Calculations on Hg2Pb3S6Zn in No. 156 with MS0 yield a calculated band gap of 0.70 eV. With rVV10, we obtain for As2PbTe4 in No. 166 a calculated band gap of 0.19 eV. With HSE06, we obtain for Ga5SbAs4 in I-4m2 a calculated band gap of 0.92 eV. With mBJ, we obtain for S5Se3Sn3Ti in No. 160 (in the unit cell of ZrSn3S5Se3) a calculated band gap of 0.80 eV. Calculations on Li3As in Fm-3m with r2SCAN yield a calculated band gap of 1.73 eV. Calculations on CaIn2P2 in No. 166 (in the unit cell of SrIn2P2) with TASK yield a calculated band gap of 1.11 eV. Calculations on CdSSeZn in No. 160 with HSE06 yield a calculated band gap of 2.20 eV. As measured, Cd0.5Zn0.5S0.5Se0.5 (wurtzite, P63mc) has a band gap of 2.45 eV (film, 300 K, optical transmission). Calculations on Cd3HgTe6Zn2 in No. 156 with HSE06 yield a calculated band gap of 1.20 eV. With WC, we obtain for alpha-tin (under uniaxial strain of -1% in the [110] direction) a calculated band gap of 0.00 eV. Experimentally, unstrained Sn (α (gray tin), Fd-3m) has a band gap of 0.0 eV (zero-gap). Calculations on PtRuZnZr in No. 216 with WC yield a calculated band gap of 0.00 eV. With SCAN, we obtain for ilmenite-type LiNbO3 in R-3 (+1.5% shear strain between [1-100] and [11-20]) a calculated band gap of 4.38 eV. Experiment gives unstrained LiNbO3 (R3c) a band gap of 3.88 eV (UV absorption edge). With LDA, we obtain for SrMgZrPt2 in I-4m2 a calculated band gap of 0.00 eV. With HSE06, we obtain for WPd2 in Immm (+3% biaxial strain in the (001) plane, other dimensions held) a calculated band gap of 0.00 eV. With PBEsol0, we obtain for ordered Mg0.8Zn0.2Se in No. 87 a calculated band gap of 2.64 eV. With GW (G0W0@HSE06), we obtain for Y2AgAuS4 in Pm a calculated band gap of 2.64 eV. Calculations on CsCl-type RuV (under biaxial strain of -3% in the (111) plane, other dimensions fixed) with PBEsol yield a calculated band gap of 0.00 eV. When unstrained RuV (CsCl type, Pm-3m) is measured, the band gap is 0 eV (a metal, no gap). Calculations on AgBa2P in No. 166 with B1WC yield a calculated band gap of 1.37 eV. With HSE06, we obtain for AlInO6W in No. 163 (+3% equibiaxial strain in (0001)) a calculated band gap of 3.79 eV. With HSE03, we obtain for Au2NbV in No. 123 (under biaxial strain of +1.5% in the (110) plane, other dimensions fixed) a calculated band gap of 0.00 eV. Calculations on IrSn2 in No. 136 with HSE12 yield a calculated band gap of 0.00 eV. In experiments on IrSn2 (Fm-3m), the band gap is 0 eV (a metal, no gap). With PBEsol, we obtain for MgLaPt2P2 in P-3m1 a calculated band gap of 0.00 eV. Calculations on Al4CdPdY2 in No. 38 with HSE06 yield a calculated band gap of 0.00 eV. Calculations on Al3LaN6Sc2 in No. 156 (in the unit cell of YSc2Al3N6) with AM05 yield a calculated band gap of 0.00 eV. Calculations on Ga2In2S3Se in No. 160 (+2% equibiaxial strain in (0001)) with rVV10 yield a calculated band gap of 0.16 eV. With HSE06, we obtain for As5Ga6Sb in No. 115 a calculated band gap of 1.02 eV. With LDA, we obtain for BiSbSe2Te in No. 8 a calculated band gap of 0.37 eV. In experiments on BiSbSe2Te (alloy, R-3m), the band gap is 0.26 eV (5 K, onset of infrared transmittance). With HSE06, we obtain for P3SbSi2Zn2 in No. 5 (in the unit cell of Cd2Si2P3Sb) a calculated band gap of 1.43 eV. With r2SCAN, we obtain for CaIr2Ti2 in No. 139 (P = 5 GPa) a calculated band gap of 0.00 eV. Calculations on Co2Ni2Ru in No. 166 (under biaxial strain of +1.6% in the (0001) plane, other dimensions fixed) with PBEsol yield a calculated band gap of 0.00 eV. With HSE06, we obtain for MnNi2Pd in No. 12 (remark: doubtful: it relaxed to a cell whose proportions differ from the given one's by over 8%) a calculated band gap of 0.00 eV. With r2SCAN0, we obtain for BCuHgS4Zn in No. 82 a calculated band gap of 2.82 eV. With HSE06, we obtain for BrI2Li2Na in No. 139 (P = 1 GPa) a calculated band gap of 5.18 eV.